Computed values

Calculations on enargite-type Cu3PS4 (-1% equibiaxial strain in (010)) with DFT (r2SCAN) yield a static dielectric constant of 10.
With DFT (r2SCAN), we obtain for alpha-N4Si3 (+4.5% equibiaxial strain in (11-20)) a static dielectric constant of 8. As measured, unstrained N4Si3 (α, P31c) has a static permittivity of 7.68 (CVD, at 35 GHz, density 3.15 g/cm3).
With DFT (r2SCAN), we obtain for Rb3La3S3Te2Se (Cm) (on the lattice of K3La3S3Te2Se) a static dielectric constant of 11.
Calculations on InAl4P3As2 (R3m) (at 1.5 GPa) with DFT-PBEsol yield a static dielectric constant of 11.
Calculations on B3 BeTe with r²SCAN+D3(BJ) yield a static dielectric constant of 8.
With DFT (LDA), we obtain for MgO (+4.5% shear, axes [001] and [110]) a static dielectric constant of 9. In experiments on unstrained MgO (Fm-3m), the static permittivity is 9.65 (298 K, dielectric measurement).
With DFT-PBEsol, we obtain for PbSeTeZn (#9) (remark: doubtful) a static dielectric constant of 30.
With DFT-PBEsol, we obtain for Al2As3Ga2P (#8) (remark: doubtful) a static dielectric constant of 13.
Calculations on RbNa2SbO4 (I-42m) (+3% biaxial strain in the (001) plane, other dimensions held) with r²SCAN+D3(BJ) yield a static dielectric constant of 7.
Calculations on FrRb3Se2 (P-4m2) with DFT (r2SCAN) yield a static dielectric constant of 6.
With r²SCAN+D3(BJ), we obtain for rutile GeO2 (+1% uniaxial deformation along [110]) a static dielectric constant of 13. As measured, unstrained GeO2 (P42/mnm) has a static permittivity of 14.5 (single crystal, in the basal plane, infrared reflectance).
With DFT-PBEsol, we obtain for 8H-SZn (+0.8% equibiaxial strain in (11-20)) a static dielectric constant of 9. In the lab, unstrained SZn (F-43m) shows a static permittivity of 8.9 (300 K, oscillator fit to infrared reflectivity).